Simulation summary

* Zr<sub>6</sub>InSi in Pm-3, #200: PBEsol (remark: without LO-TO splitting) highest zone-center phonon 236 cm-1
* Zr<sub>2</sub>N in R-3m, #166: HSE06 (remark: without LO-TO splitting) highest zone-center phonon 545 cm-1
* ZrSi2-type HfSi<sub>2</sub>: SG4 (remark: without LO-TO splitting) highest zone-center phonon 449 cm-1
* CoSn<sub>2</sub> in I4/mcm, #140, +2.4% strain applied along the [100] axis: PET-OMat-S (machine-learned potential) (remark: without LO-TO splitting) highest zone-center phonon 211 cm-1
* Mg2PbSe4 in I-42m: PBEsol (remark: without LO-TO splitting) highest zone-center phonon 288 cm-1
* Sc2Se3 in Immm, +1% uniaxial strain along [010]: r2SCAN (remark: without LO-TO splitting) highest zone-center phonon 282 cm-1
* Cd6HgS6Se in R3m: PBEsol (remark: without LO-TO splitting) highest zone-center phonon 293 cm-1
* TaVCu<sub>6</sub>Zn<sub>4</sub> in I4/mmm, #139, P = 15 GPa: MACE-MPA-0 (machine-learned potential) (remark: without LO-TO splitting) highest zone-center phonon 263 cm-1
* Ba<sub>2</sub>SnO<sub>4</sub> in Pbam, #55: rigid-ion Morse (force field) (remark: doubtful: it relaxed to a cell whose proportions differ from the given one's by over 8%; without LO-TO splitting) highest zone-center phonon 671 cm-1
* B<sub>4</sub>PAsSb<sub>2</sub> in R3m, #160, +1% strain applied along the [11-20] axis: r2SCAN (remark: without LO-TO splitting) highest zone-center phonon 756 cm-1
* Y3ScO6 in R-3: r²SCAN+D3(BJ) (remark: without LO-TO splitting) highest zone-center phonon 643 cm-1
* WCo in Pmma, +0.75% biaxial strain in the (001) plane: r2SCAN (remark: without LO-TO splitting) highest zone-center phonon 267 cm-1
* hexagonal Mn<sub>3</sub>Ge in P6<sub>3</sub>/mmc, #194, -0.75% strain applied along the [0001] axis: r2SCAN (remark: without LO-TO splitting) highest zone-center phonon 275 cm-1
* Ba<sub>4</sub>N<sub>2</sub>HI in R-3m, #166: MACE-MPA-0 (machine-learned potential) (remark: without LO-TO splitting) highest zone-center phonon 585 cm-1
* CaOsRuO6 in P312: MACE-MPA-0 (machine-learned potential) (remark: without LO-TO splitting) highest zone-center phonon 583 cm-1
* LaAuZn<sub>2</sub>Ge in I4mm, #107: PBEsol (remark: without LO-TO splitting) highest zone-center phonon 207 cm-1
* RbCl in P6<sub>3</sub>/mmc, #194: PBEsol (remark: without LO-TO splitting) highest zone-center phonon 156 cm-1 [measured: RbCl (Fm-3m): highest zone-centre phonon 118 cm⁻¹ (film, far-infrared transmission)]
* η-AuSn<sub>4</sub> in Ccce, #68, -1.5% strain applied along the [100] axis: MACE-MPA-0 (machine-learned potential) (remark: without LO-TO splitting) highest zone-center phonon 121 cm-1
* LaZnSn<sub>2</sub>Si in I4mm, #107: PBEsol (remark: without LO-TO splitting) highest zone-center phonon 313 cm-1
* Tl<sub>2</sub>In<sub>3</sub>P<sub>3</sub>S<sub>3</sub> in Pm, #6: PBEsol (remark: without LO-TO splitting) highest zone-center phonon 345 cm-1
* Sr<sub>3</sub>Ga<sub>2</sub>Se<sub>6</sub> in I4/mmm, #139: SevenNet-0 (machine-learned potential) (remark: without LO-TO splitting) highest zone-center phonon 258 cm-1
* GaSbSeTe<sub>2</sub> in C2/m, #12: rVV10 (remark: without LO-TO splitting) highest zone-center phonon 231 cm-1
* CoNi<sub>2</sub>Al<sub>3</sub> in P4/mmm, #123: r2SCAN (remark: without LO-TO splitting) highest zone-center phonon 387 cm-1
* BaIrF<sub>6</sub> in R-3m, #166, +0.75% equibiaxial strain in (11-20): r2SCAN (remark: doubtful: the cells may be in different spin or electronic states, so their differences needn't come from the stated change; without LO-TO splitting) highest zone-center phonon 623 cm-1
* Cu<sub>4</sub>HfTe<sub>4</sub> in I-42m, #121: PBEsol (remark: without LO-TO splitting) highest zone-center phonon 217 cm-1
* Mg<sub>3</sub>Pt<sub>2</sub>PdGa<sub>3</sub> in P-62m, #189: PET-MAD-S 1.6 (machine-learned potential) (remark: without LO-TO splitting) highest zone-center phonon 250 cm-1
* tetragonal Sr3AsIBr2 in P4/mmm: HSE06 (remark: without LO-TO splitting) highest zone-center phonon 155 cm-1
* MoGe2 in P6222: HSE06 (remark: without LO-TO splitting) highest zone-center phonon 268 cm-1
* Li<sub>2</sub>MgI<sub>4</sub> in Cmmm, #65, at the lattice parameters of Li<sub>2</sub>CdI<sub>4</sub>: r2SCAN (remark: without LO-TO splitting) highest zone-center phonon 283 cm-1
* HfAgZn<sub>2</sub> in Fm-3m, #225: r2SCAN (remark: without LO-TO splitting) highest zone-center phonon 187 cm-1
* TaIr<sub>2</sub>B<sub>4</sub> in Immm, #71: PET-OMat-S (machine-learned potential) (remark: without LO-TO splitting) highest zone-center phonon 707 cm-1
* CsKH<sub>2</sub> in R3m, #160, at the lattice parameters of RbKH<sub>2</sub>: r2SCAN (remark: without LO-TO splitting) highest zone-center phonon 818 cm-1